Computed values

CSScY (P-3m1, No. 164)
functional: PBEsol
D_calc: 4.422 g/cm³
average nearest-neighbour interatomic distance: 2.474 angstrom
lattice parameter a: 3.542 angstrom
cell length c: 12.30 angstrom
average S-site bond length (6 nearest neighbors): 2.724 angstrom

chalcopyrite As2SnZn (I-42d, No. 122)
functional: M08-SO
calculated direct gap E_g,dir: 1.928 eV
expt.: band gap 0.7 eV (polycrystal, thermal gap from Arrhenius slope of high-temperature conductivity)

SiW (P4/nmm, No. 129)
functional: rSCAN
D(E) averaged from about 0.2 eV below to about 0.2 eV above E_F: 0.227 states/eV per atom
average Fermi velocity: 4.968 10⁵ m/s

AsN2SiTi4 (P-6m2, No. 187)
functional: r2SCAN+SOC
heat of formation: -1.35 eV atom⁻¹

ordered Sc0.4Ga0.2Al0.4N (R3m, No. 160)
functional: PET-OMAD-S (machine-learned potential)
arithmetic mean of the Voigt and Reuss shear moduli: 148.0 GPa
VRH-averaged elastic modulus E: 363.4 GPa
elastic modulus C11: 452.9 GPa
elastic modulus C12: 121.0 GPa
elastic modulus C13: 88.12 GPa
elastic modulus C33: 502.0 GPa

Cu2NiPt (P4/mmm, No. 123)
functional: PET-OMat-S (machine-learned potential)
lowest q = 0 optical phonon frequency ν_opt (minus sign if imaginary): 131.8 cm-1

TaSi4C5 (P3m1)
functional: PET-OMat-S (machine-learned potential)
remark: without LO-TO splitting
highest phonon wavenumber at q = 0 (without LO–TO splitting): 850 cm-1

ordered Ba0.5Sr1.5MgSb0.5As1.5 (Cm, No. 8)
functional: PBEsol
mean atomic volume: 30.3 A^3/atom

Ca2ThS4 (Cmmm), -3% uniaxial strain along [001]
functional: PBEsol
mean atomic volume: 26.2 A^3/atom

AgK2O2Rb (I4/mmm, No. 139)
functional: r2SCAN+D3(BJ)
calculated E_g: 1.79 eV

Mo6Ge2P (P-62m), on the lattice of V6Ge2P
functional: r2SCAN
calculated E_g: 0.00 eV

Cd2RuZr3 (P4/mmm, No. 123), keeping the Ti3RuCd2 lattice
functional: PBEsol+SOC
calculated E_g: 0.00 eV

AuCu2La (P4/mmm, No. 123)
functional: LDA
D(E) averaged from about 0.2 eV below to about 0.2 eV above E_F: 0.616 states/eV per atom
average Fermi velocity: 4.640 10⁵ m/s

MoSi2-type AlAu2
functional: SevenNet-0 (machine-learned potential)
mean atomic volume: 16.9 A^3/atom

InN4Sc2Y (Pmmm, No. 47)
functional: PBEsol on HSE06 bands + SOC
300 K electron mobility averaged over x, y and z: 196.3 cm²/(V s)
average electron mobility μ_e parallel to the strain plane at 300 K: 267.8 cm²/(V s)
300 K electron mobility, perpendicular to the plane of strain: 53.38 cm²/(V s)

stannite Cu2GeHgS4, +1% biaxial strain in (110), no Poisson relaxation
functional: PET-OMAD-S (machine-learned potential)
remark: without LO-TO splitting
highest phonon wavenumber at q = 0 (without LO–TO splitting): 351 cm-1